{"compound": "Al2PSb", "space_group": "P3m1", "method": "LDA", "calculated electronic band gap [eV]": 0.2}
{"compound": "M'-TaYO4", "system": "+2% (010) biaxial strain, out-of-plane dimension fixed", "method": "HSE06@PBE", "calculated electronic band gap [eV]": 6.0, "observed": "TaYO4 (P2/c): optical gap 5.1 eV (at an unstated temperature, from absorption and luminescence, on a powder)"}
{"compound": "Fe2Zr2AsI", "space_group": "R3m", "system": "under an applied pressure of 10 GPa", "method": "GW (G0W0@PBE)", "calculated electronic band gap [eV]": 0.7}
{"compound": "Ag4AlVO6", "space_group": "F222", "system": "+2% uniaxial strain along [010]", "method": "PBE", "calculated electronic band gap [eV]": 0.2}
{"compound": "beryllium zinc cadmium oxide Be10ZnCdO12", "space_group": "P1", "system": "biaxial ε∥ = +1%, (010) plane", "method": "HSE06@PBE", "calculated electronic band gap [eV]": 4.9}
{"compound": "AlB2-type HfB2", "space_group": "P6/mmm", "system": "under uniaxial strain of -3% in the [0001] direction", "method": "PBEsol", "calculated electronic band gap [eV]": 0.0, "observed": "unstrained HfB2 (P6/mmm): band gap 0 eV (a metal, no gap)"}
{"compound": "platinum zirconium selenide PtZrSe4", "system": "ultrathin sheet", "method": "r2SCAN", "calculated electronic band gap [eV]": 0.3}
{"compound": "sodium niobium oxide NaNbO3", "space_group": "R3m", "system": "biaxial ε∥ = +1.5%, (0001) plane", "method": "PBE+D3(BJ)-ATM+SOC", "calculated electronic band gap [eV]": 2.4, "observed": "unstrained NaNbO3 (Pbcm): band gap 3.48 eV"}
{"compound": "wurtzite InN", "method": "HSE06", "calculated electronic band gap [eV]": 0.5, "observed": "band gap 0.69 eV (wurtzite, 298 K)"}
{"compound": "lithium tantalum niobium oxide Li2TaNbO6", "space_group": "C2", "system": "biaxial ε∥ = -1.5%, (001) plane", "method": "HSE06@PBE", "calculated electronic band gap [eV]": 5.6}
{"compound": "MgS", "space_group": "Fm-3m", "system": "on the lattice of MgSe", "method": "r2SCAN", "calculated electronic band gap [eV]": 3.1}
{"compound": "low cristobalite (SiO2)", "system": "under uniaxial strain of -1% in the [110] direction", "method": "PBE+D3", "calculated electronic band gap [eV]": 5.9, "observed": "unstrained SiO2 (amorphous, fused silica): band gap 9.0 eV (298 K)"}
{"compound": "CuPt-ordered In2PAs", "method": "PW91", "remark": "doubtful: so small a gap may close between the k-points", "calculated electronic band gap [eV]": 0.0}
{"compound": "bismuth scandium aluminum oxide BiScAl2O6", "space_group": "I-42m", "system": "under an applied pressure of 8 GPa", "method": "PBEsol", "calculated electronic band gap [eV]": 2.7}
{"compound": "rock-salt KCl", "space_group": "Fm-3m", "system": "biaxial ε∥ = -1.2%, (001) plane", "method": "PBE", "calculated electronic band gap [eV]": 5.1, "observed": "unstrained KCl (rocksalt, Fm-3m): band gap 8.4 eV"}
{"compound": "intermetallic CoNiSn4", "space_group": "P4/mmm", "method": "RPBE", "calculated electronic band gap [eV]": 0.0}
{"compound": "In3P2As", "space_group": "Imm2", "system": "+4.5% uniaxial strain along [100], other dimensions held", "method": "HSE06", "calculated electronic band gap [eV]": 0.5}
{"compound": "Ta2O5", "space_group": "I4/mmm", "method": "r2SCAN", "calculated electronic band gap [eV]": 2.1, "observed": "Ta2O5 (phase not stated): band gap 4.0 eV (n-type)"}
{"compound": "magnesium phosphide Mg3P2", "space_group": "P-3m1", "system": "biaxial ε∥ = -1%, (0001) plane", "method": "GW (G0W0@LDA)", "calculated electronic band gap [eV]": 2.0, "observed": "unstrained Mg3P2 (Ia-3): band gap 1.6 eV (approximate value)"}
{"compound": "LaYCr2O6", "space_group": "R3", "system": "at 5 GPa", "method": "PBE", "calculated electronic band gap [eV]": 1.5}
{"compound": "hafnium titanium nickel silicide Hf2TiNiSi8", "space_group": "Pm", "system": "biaxial ε∥ = +1.5%, (001) plane", "method": "PBE", "calculated electronic band gap [eV]": 0.0}
{"compound": "HfSSe", "system": "ultrathin sheet", "method": "vdW-DF-C09", "calculated electronic band gap [eV]": 0.6}
{"compound": "MoWO6", "space_group": "P4mm", "system": "+1.2% biaxial strain in the (110) plane", "method": "WC", "remark": "doubtful: the cells may differ in a second way, such as a distortion that only some of them made, so their differences needn't come from the stated change", "calculated electronic band gap [eV]": 0.3}
{"compound": "B1 CeS", "method": "revPBE", "calculated electronic band gap [eV]": 0.0, "observed": "band gap 0 eV (cubic, metallic, no gap)"}
{"compound": "In2SbBi", "space_group": "P-4m2", "method": "rev-vdW-DF2", "calculated electronic band gap [eV]": 0.0}
{"compound": "CuFeOTe", "space_group": "P4/nmm", "system": "+2.4% biaxial strain in the (001) plane", "method": "rev-vdW-DF2", "calculated electronic band gap [eV]": 0.0}
{"compound": "barium titanium vanadium sulfide Ba2TiVS6", "space_group": "P-3m1", "system": "biaxial ε∥ = +0.75%, (11-20) plane", "method": "LDA", "calculated electronic band gap [eV]": 0.0}
{"compound": "magnesium zinc oxide MgZnO2", "space_group": "R-3m", "system": "biaxial ε∥ = +2.4%, (0001) plane", "method": "PBE", "calculated electronic band gap [eV]": 2.5, "observed": "Mg0.5Zn0.5O (alloy): band gap 4.5 eV (film)"}
{"compound": "bismuth aluminum oxide BiAlO3", "space_group": "R3m", "system": "biaxial ε∥ = -1%, (0001) plane", "method": "HSE06@PBE", "calculated electronic band gap [eV]": 4.0}
{"compound": "Si7C6Ge", "space_group": "Imm2", "system": "under uniaxial strain of +0.8% in the [001] direction", "method": "PBE", "calculated electronic band gap [eV]": 0.0}
{"compound": "GeSe", "system": "ultrathin sheet, +0.75% in-plane biaxial strain", "method": "HSEsol", "calculated electronic band gap [eV]": 1.1}
{"compound": "sodium bismuth fluoride NaBiF6", "space_group": "Fm-3m", "system": "lattice parameters set to NaSbF6 values", "method": "HSE06", "calculated electronic band gap [eV]": 5.1}